Cu2WSe4 (space group I-42m) by vdW-DF-cx -> crystal density 6.45 g cm⁻³, energy above the convex hull of competing phases 49 meV/atom
As$_{16}$S$_{17}$ (space group P1) by a photodiode's simulation (drift-diffusion, with HSE06's gap and AMSET on r2SCAN's bands) -> PD bandwidth 0.63 GHz, efficiency-bandwidth product 0.63 GHz, saturation photocurrent per unit area 20.4 A/cm², QE at 355 nm 100 %
WC-type VN by DFT (r2SCAN) -> 300 K resistivity of 8-nm-wide square nanowires from r2SCAN, corrected for spin-orbit interaction where applicable 86.0 μΩ cm, τ$_{Drude}$ (300 K, r2SCAN, SOC-corrected where applicable) 94.9 fs, phonon contribution to the resistivity at 77 K from Ziman's formula with the r2SCAN functional and any spin-orbit coupling (SOC) correction 0.64 μΩ cm, r2SCAN plasma energy including any spin-orbit correction 1.61 eV, temperature coefficient of the phonon-limited resistivity at 300 K 0.578 % per K, resistivity along the most resistive direction divided by that along the least resistive (r²SCAN, any spin-orbit correction included) 1.10
tin vanadium oxide SnV$_{4}$O$_{12}$ (space group C2/c) by r2SCAN+rVV10 -> crystal density 4.28 g cm⁻³, energy above the convex hull of competing phases 35 meV/atom, E$_{coh}$ 5.75 eV/atom
cubic ZrBaO$_{3}$ by DFT (r2SCAN) (remark: without LO-TO splitting) -> highest optical phonon frequency at Γ 495 1/cm; vs lab value: highest zone-centre phonon = 516 cm⁻¹ (cubic perovskite, single crystal, infrared reflectivity with Kramers-Kronig analysis)
TaFeLaCaO$_{6}$ (space group Pc) by r2SCAN+U -> E$_{f}$ -3.2 eV/atom
α-BeO (10$\bar{1}$0) by r2SCAN+rVV10 -> specific surface energy 1.8 J/m²
Sc$_{2}$O$_{2}$S (space group P6$_{3}$/mmc) by strained cells' stresses (r2SCAN+rVV10) -> longitudinal (P-wave) modulus fed into AMSET 257 GPa
Rh$_{2}$TeO$_{6}$ (space group Pnnm) by r2SCAN+U -> magnetic moment per atom 0.0 μB/atom
rhombohedral Bi$_{2}$Te$_{3}$ (space group R$\bar{3}$m) by r2SCAN+rVV10 -> crystal density 7.59 g cm⁻³, energy above the convex hull of competing phases -64 meV/atom, E$_{coh}$ 2.79 eV/atom; vs lab value: density = 7.73 g/cm³ (tetradymite), cohesive energy = 2.34 eV per atom (heats of formation)
Y$_{2}$MgPd$_{2}$ intermetallic (space group P4/mbm) by DFT (r2SCAN) -> smallest principal value of the plasma frequency tensor 3.27 eV, highest Drude plasma frequency along any direction 4.11 eV, a-axis plasma energy ħω_p 4.11 eV, Drude plasma frequency for E ∥ b 4.11 eV, plasma frequency along the c axis 3.27 eV, root-mean-square Fermi speed ⟨v_F²⟩^(1/2) 4.26 10⁵ m/s
IrPtB (space group Fdd2), (100) surface by DFT (r2SCAN) -> specific surface energy 2.1 J/m²
calcium zinc silicide Ca$_{3}$ZnSi$_{2}$ (space group Pnma) by DFT (r2SCAN) -> crystal density 2.68 g cm⁻³, energy above the convex hull of competing phases 47 meV/atom, E$_{coh}$ 3.33 eV/atom, N(E$_{F}$) 0.32 per eV per atom
gallium bismuth phosphide Ga$_{2}$BiP (space group I$\bar{4}$2d) by r2SCAN+rVV10 -> shear elastic modulus 39 GPa, Young's modulus 97 GPa
MnBiS$_{2}$Cl (space group Pnma) by DFT (r2SCAN) -> volume 23 Å^3/atom; vs lab value: volume = 22.68 Å³/atom (diffraction)
CaCrO3 (space group Pnma) by DFT (r2SCAN) -> shear elastic modulus 109 GPa, Young's modulus 276 GPa
C$_{10}$N$_{2}$SeF$_{6}$ (space group P2$_{1}$) by r2SCAN+rVV10 -> theoretical band-gap energy 1.9 eV
zinc beryllium oxide ZnBeO$_{2}$ (space group Pna2$_{1}$) by Slack's formula on r2SCAN's elastic constants -> lattice thermal conductivity at 300 K from the Slack model 9.3 W m-1 K-1
magnesium vanadium oxide MgV$_{4}$O$_{10}$ (space group P$\bar{1}$) by r2SCAN+U, with HSE06's ε∞ -> ω$_{max}$(Γ) with LO–TO splitting 1006 1/cm, refractive index for light polarised along the slowest principal axis 2.30
indium vanadium chloride InV$_{2}$Cl$_{6}$ (space group P$\bar{3}$1m), (10$\bar{1}$3)-oriented surface by DFT (r2SCAN) -> specific surface energy 0.2 J/m²
cesium copper gold sulfide CsCuAu$_{2}$S$_{2}$ (space group C2/m) by DD-r2SCANH with spin-orbit coupling -> theoretical band-gap energy 2.4 eV
Co$_{4}$GeB (space group Pnma) by DFT (r2SCAN) -> crystal density 8.60 g cm⁻³, energy above the convex hull of competing phases 83 meV/atom, E$_{coh}$ 4.88 eV/atom, N(E$_{F}$) 0.49 per eV per atom
yttrium magnesium selenide Y$_{2}$MgSe$_{4}$ (space group Fd$\bar{3}$m) by phonons at Γ and the response to a field (r2SCAN) -> AMSET input static dielectric constant ε$_{0}$ 12.3, effective POP energy 31 meV
Sc$_{5}$SbTe$_{4}$ (space group I4/m) by r2SCAN+rVV10 -> bulk modulus K 70 GPa
(CH$_{7}$N$_{4}$)$_{2}$(C$_{3}$H$_{2}$N$_{8}$) (space group P2$_{1}$) by an optimally tuned hybrid (PBE-based) -> theoretical band gap indirectness (E$_{dir}$ − E$_{g}$) from the optimally tuned hybrid 0.11 eV, tuned amount of Fock exchange in the short range 38.2 %, position variance ⟨r²⟩ − ⟨r⟩² of the tuning Wannier function 2.66 Å²
barium gallium silicide Ba$_{4}$Ga$_{3}$Si (space group Pmm2) by DFT (r2SCAN) -> 300 K resistivity of 8-nm-wide square nanowires from r2SCAN, corrected for spin-orbit interaction where applicable 163.6 μΩ cm, τ$_{Drude}$ (300 K, r2SCAN, SOC-corrected where applicable) 4.1 fs, phonon contribution to the resistivity at 77 K from Ziman's formula with the r2SCAN functional and any spin-orbit coupling (SOC) correction 58.62 μΩ cm, r2SCAN plasma energy including any spin-orbit correction 2.12 eV, d ln ρ$_{e}$-ph/dT at T = 300 K (r2SCAN, SOC-corrected where applicable) 0.342 % per K, electrical resistivity anisotropy ratio (max/min) 8.50
manganese palladium oxide MnPd$_{3}$O$_{6}$ (space group Cmmm) by r2SCAN+U -> bulk modulus K 198 GPa
YPb$_{3}$ intermetallic (space group Pm$\bar{3}$m), (110)-oriented surface by DFT (r2SCAN) -> electron work function 3.6 eV
Bi$_{4}$Sr$_{8}$OF$_{2}$ (space group I4/mmm) by DFT (r2SCAN) -> magnetic moment per atom 0.0 μB/atom
CuCd4Se5 (space group I-4) by DFT (r2SCAN) -> magnetic moment per atom 0.0 μB/atom
Ga2TeS2 (space group I41md) by strained cells' levels (r2SCAN, without spin-orbit coupling) -> deformation potential Ξ of the conduction band 1.0 eV
manganese hydride Mn$_{8}$H$_{5}$ (space group P$\bar{4}$m2) by DFT (r2SCAN) -> volume 9 Å^3/atom